Crystal, Symmetry, System, Theory, Remark, Result, measured
MnP-type nickel monogermanide, -, -, PBE, -, V/N 13.7 Å³ per atom, volume 13.40 Å³/atom (diffraction)
In3GaSb4, Cm, "(010) surface, 9.3 Å film", PBE, -, mean nearest-neighbor separation 2.778 Å; film thickness t from the outermost nuclear positions 7.776 Å; minimum distance between any two atoms 2.679 Å, -
HfVTe4, P2/m, "two-dimensional structure, number of layers: 1", PBE+D3(BJ), -, total magnetic moment per atom 0.25 μ_B/atom, -
MgZn3O4, -, "(010) slab, ~8 Å thick ({110} of the parent tetragonal lattice), outermost Zn replaced by Cu", PBE, -, mean nearest-neighbor separation 1.887 Å; thickness between the outermost atoms 6.966 Å; nearest-neighbour distance from a substitution site to the rest of the slab 1.864 Å, -
Ag3O4, P21/c, "(010) surface, 4.6 Å film", PBEsol, -, calculated energy gap 0.00 eV, -
Mg3Zn2O5, C2/m, "(100)-oriented surface, film 17.3 angstroms in thickness", PBE+U, doubtful: it includes the strain energy of another functional's geometry, surface energy σ 2.55 J m⁻², -
Zr3Si3N8, R3, -, HSE06, -, calculated energy gap 3.69 eV, -
YSc2AlN4, P2/m, -, PBEsol, -, Sc–neighbour distance averaged over the 6 closest atoms 2.245 Å; Al–neighbour distance averaged over the 6 closest atoms 2.213 Å, -
PdNi5, P2/m, -, MACE-MPA-0 (machine-learned potential), without LO-TO splitting, highest-frequency Γ mode without LO–TO splitting 275 cm-1, -
Pb4SnSe5, I4/mmm, "(100)-oriented surface, film 8.6 angstroms in thickness", HSE06, -, ionization potential (IP) 4.74 eV, -
sodium hexafluoroarsenate(V) (NaAsF6), R-3, "K substitutional on Na, sublattice concentration 1/4", HSE06@PBE, -, calculated width of the largest electronic gap close to E_F 7.472 eV; calculated E_LUMO − E_HOMO 7.472 eV, -
α-cristobalite SiO2, P41212, -, r2SCAN, -, lattice parameter along the a axis 4.982 Å; unit-cell edge length c 6.921 Å; crystal density 2.323 g/cm³; mean nearest-neighbor separation 1.612 Å; Si–neighbour distance averaged over the 4 closest atoms 1.613 Å, "a = 4.96, c = 6.94 Å (α-cristobalite), density 2.26 g/cm³ (cristobalite, X-ray density, phase in fly ash sintered at 1200 C, X-ray diffraction)"